Calculated properties

Formula; Space group; Case; Method; Remark; Result; expt.
orthorhombic CoV5 (010) surface; Cmmm; film thickness 12.2 Å; HSE06; -; density of states within about 0.2 eV of the Fermi energy 0.735 states/eV per atom; -
rhombohedral SnCdO3; R3c; -; HSE06; -; formation energy per atom -1.4 eV atom⁻¹; -
tetragonal MoTa2; I4/mmm; -; r2SCAN; -; "lattice constant a 3.230 Å; cell length c 9.840 Å; mass density 14.81 g cm⁻³; average nearest-neighbour interatomic distance 2.769 Å; shortest nearest-neighbor distance 2.769 Å"; -
tetragonal Co2MoTi3 (101) surface; P4/mmm; film thickness 8.6 Å; EAM (force field); -; surface energy σ 1.9 J/m²; -
monoclinic Sn3GaPt2Ca2; Cm; Ga_Pt^× (next to 3 Ca, 2 Ga and 4 Sn), pure-element reservoirs, 32-atom supercell; vdW-DF3-opt1; doubtful: it includes the strain energy of another functional's geometry; defect formation energy 1.5 eV; -
stannite Cu2ZnSiTe4; I-42m; Ga substituting for Cu, 1 in 8; GAM; doubtful; energy of substitution 0.9 eV; -
WMoS4; Cmm2; sheet, 2 layers; HSE06+D3(BJ); -; computed band-gap energy 1.8 eV; WMoS4 (alloy, P63/mmc): band gap = 2.2 eV (1 layer, 300 K, scanning tunnelling spectroscopy)
tetragonal Sc2Ca2Sb2P (100) surface; I4/mmm; film thickness 4.8 Å; MACE-MPA-0 (machine-learned potential); -; surface energy σ 0.6 J/m²; -
MnP-type IrSi; Pnma; -; r2SCAN-L; -; density of states within about 0.2 eV of the Fermi energy 0.438 states/eV per atom; -
monoclinic CdPb5S6 (100) surface; C2/m; film thickness 10.1 Å; PBEsol; -; surface energy σ 0.5 J/m²; -
tetragonal ZnPt2Sc (110) surface; P4/mmm; film thickness 4.7 Å; PET-OMAD-S (machine-learned potential); -; surface energy σ 1.2 J/m²; -
monoclinic Al2GaAsSb2 (010) surface; Cm; film thickness 8.5 Å; rSCAN; -; ionization potential 5.2 eV; -
tetragonal Nb4Ba3KO12; P4/mmm; N_O (site 3 of 3), 1/24 substitution; r2SCAN; -; density of states within about 0.4 eV of the Fermi energy 0.211 states/eV per atom; -
cubic IrRuMgGe; F-43m; Ir_Ru^×, 32-atom supercell; PBEsol; -; density of states within about 0.4 eV of the Fermi energy 0.390 states/eV per atom; -
ZrSiO4; I41/amd; Ga substituting for Si, 1 in 6; r2SCAN+rVV10; -; "computed largest gap near E_F 5.063 eV; computed HOMO-LUMO gap 0.000 eV"; undoped ZrSiO4 (body-centred tetragonal, I41/amd): band gap = 6.5 eV (approximate experimental value)
VGaO2; R-3m; (11-20) surface, 8.3 Å film; HSE06; doubtful: it includes the strain energy of another functional's geometry; surface energy σ 0.5 J/m²; -
Pb2Sn2S3Te; P-1; (100) surface, 20.7 Å film; HSE06; doubtful: it includes the strain energy of another functional's geometry; surface energy σ 0.2 J/m²; -
monoclinic ZrHf3S5Te3; Pm; Va_S^× (site 2 of 5), 24-atom supercell; r2SCAN+D3(BJ); -; "mean outward NN displacement Δr around the defect 0.072 Å; largest displacement of a host atom 0.120 Å"; -
pseudolyonsite (V2Cu3O8); -; Ta_V, 1/4 substitution; r2SCAN; not the ground state; energy of substitution -1.0 eV; -
SrCa3MgIn3; R3m; -; PBEsol; -; bulk modulus 34 GPa; -
In6TeSe3S4; P1; -; PET-OMat-S (machine-learned potential); -; formation energy per atom -0.5 eV atom⁻¹; -
hexagonal RhMnAs; P63mc; As_Mn^×, 36-atom supercell; PBEsol+DMFT; -; "max. long-lived d moment (PM state) 3.659 μB; max. d-shell μ_inst 3.791 μB"; -
trigonal Ga3PSb2; P3m1; Ge_Ga (next to 1 P and 3 Sb), 16.7% Ge-doped; LDA; -; density of states within about 0.4 eV of the Fermi energy 0.230 states/eV per atom; -
wolframite-type TaInO4; -; Ni_In, 1/4 substitution; HSE06; -; "computed largest gap near E_F 1.993 eV; computed HOMO-LUMO gap 1.993 eV; total spin moment per cell 3 μB; maximum spin magnetic moment on a single atom 2.198 μB"; -